DFT results

TiTaNbCo9 in P4mm (-2% equibiaxial strain in (001)) was studied in PBE, where its volume per atom equals 12 Å^3/atom. BaCaSn2O6 in P4/mmm was studied in LDA, where its volume per atom equals 13 Å^3/atom. Within PBE, bcc zirconium is found to have a volume per atom of 23 Å^3/atom. Experiment gives it a volume of 23.72 Å³/atom (diffraction). Within PET-OMAD-S (machine-learned potential), ScInGaN3 in Cm (+0.8% equibiaxial strain in (100)) is found to have a volume per atom of 14 Å^3/atom. LiReO4 (lithium rhenate(VII)) in Fd-3m was studied in SevenNet-l3i5 (machine-learned potential), where its volume per atom equals 14 Å^3/atom. In the lab, LiReO4 (P-1) shows a volume of 14.47 Å³/atom (diffraction). Fe (elemental iron) in Fm-3m (+3% equibiaxial strain in (110)) was studied in MEAM (force field), where its volume per atom equals 12 Å^3/atom. When unstrained Fe (Fm-3m) is measured, the volume is 11.58 Å³/atom (diffraction). Within PET-OMat-S (machine-learned potential), Co3Ni3Cd2C2 in P4mm (+0.5% equibiaxial strain in (110)) is found to have a volume per atom of 11 Å^3/atom. Within PBEsol, SnZn3Hf4O12 in Im-3 (uniaxially strained by +0.8% along [110]) is found to have a volume per atom of 12 Å^3/atom. K2PdCl4 (potassium palladium(II) chloride) in P4/mmm was studied in r²SCAN, where its volume per atom equals 29 Å^3/atom. Experimentally, it has a volume of 28.77 Å³/atom (diffraction). Si4C3Ge in P6_3mc (uniaxially strained by -4.5% along [0001]) was studied in PBEsol, where its volume per atom equals 12 Å^3/atom. Within PBE+D3(BJ), W2TiMoSe8 in Pmm2 (-1% biaxial strain in the (010) plane) is found to have a volume per atom of 20 Å^3/atom. TiNbGe2Si2 in C2 was studied in SevenNet-l3i5 (machine-learned potential), where its volume per atom equals 15 Å^3/atom. Within PBE, GaAlPSb in R3m is found to have a volume per atom of 25 Å^3/atom. Within r²SCAN, Zr2CSn MAX phase in P6_3/mmc (-1.5% equibiaxial strain in (0001)) is found to have a volume per atom of 18 Å^3/atom. Nb2O5 (niobia) in I4/mmm was studied in MACE-MPA-0 (machine-learned potential), where its volume per atom equals 19 Å^3/atom. In experiments on Nb2O5 (C2/c), the volume is 11.91 Å³/atom (diffraction). TaNbW2 in P2/m (uniaxially strained by +3% along [010]) was studied in PBE, where its volume per atom equals 17 Å^3/atom. Within PBEsol, 15R-carborundum (+0.75% equibiaxial strain in (0001)) is found to have a volume per atom of 11 Å^3/atom. Experiment gives unstrained SiC (P3m1) a volume of 10.34 Å³/atom (diffraction). Within PET-OMat-S (machine-learned potential), HfZrNi6 in P-6m2 is found to have a volume per atom of 13 Å^3/atom. CuBeP in P4/nmm was studied in PET-OMat-S (machine-learned potential), where its volume per atom equals 12 Å^3/atom. HfSiP2I2 in Pm (at 0.5 GPa) was studied in r²SCAN+D3(BJ), where its volume per atom equals 29 Å^3/atom. Fe3CoAu2 in P3m1 was studied in PET-OMat-S (machine-learned potential), where its volume per atom equals 14 Å^3/atom. Within r²SCAN+rVV10, PbSnI4 in R-3m is found to have a volume per atom of 42 Å^3/atom. SiO2 in Ima2 was studied in PBE, where its volume per atom equals 18 Å^3/atom. As measured, SiO2 (P3121) has a volume of 12.58 Å³/atom (diffraction). Within PET-OMAD-S (machine-learned potential), AlGa3O6 in Cm (+1% biaxial strain in the (010) plane) is found to have a volume per atom of 10 Å^3/atom.